DFT results

At the GGA-PBEsol level, GeV<sub>3</sub>C<sub>3</sub>Sn (Pmm2, #25) (2 GPa) shows a mean atomic volume of 14.1 Å3/atom. According to r²SCAN, ZrTa7C8 (P2/m) (at 2.5 GPa) has a mean atomic volume of 11.3 Å3/atom. At the GGA-PBEsol level, B2 IrAl (Pm-3m, #221) shows a mean atomic volume of 13.4 Å3/atom. According to GGA-PBEsol, Ga<sub>5</sub>AlAs<sub>6</sub> (R3, #146) has a mean atomic volume of 22.7 Å3/atom. At the GGA-PBEsol level, LaLuAl<sub>2</sub>O<sub>6</sub> (Imm2, #44) shows a mean atomic volume of 10.4 Å3/atom. At the MACE-MPA-0 (machine-learned potential) level, Ba<sub>3</sub>Ti<sub>2</sub>SnO<sub>9</sub> (Pmm2, #25) shows a mean atomic volume of 13.8 Å3/atom. Experimentally, Ag2O (Pn-3m) has a volume of 17.50 Å³/atom (diffraction). According to PET-MAD-S 1.6 (machine-learned potential), cubic Ag2O (Pn-3m) has a mean atomic volume of 18.0 Å3/atom. At the r²SCAN level, Ge<sub>5</sub>Si<sub>3</sub> (Pmm2, #25) (-0.75% uniaxial strain parallel to [100]) shows a mean atomic volume of 21.6 Å3/atom. When unstrained AlSb (F-43m) is measured, the volume is 28.86 Å³/atom (diffraction). According to PET-OMat-S (machine-learned potential), wurtzite AlSb (P63mc) (+0.5% biaxial strain in the (11-20) plane) has a mean atomic volume of 30.4 Å3/atom. According to PET-OMAD-S+D3(BJ) (machine-learned potential), In<sub>4</sub>Te<sub>2</sub>SeS (P3m1, #156) (P3m1-type order, 25% pairs of dissimilar atoms) has a mean atomic volume of 29.2 Å3/atom. At the GGA-PBE level, NaLaSeTe (R3m) shows a mean atomic volume of 31.9 Å3/atom. Measurements on unstrained Sb2Te3 (R-3m) find a volume of 31.97 Å³/atom (302 K, diffraction). According to LDA, Sb<sub>2</sub>Te<sub>3</sub> (R-3m, #166) (biaxial ε<sub>∥</sub> = +2%, (0001) plane) has a mean atomic volume of 31.5 Å3/atom.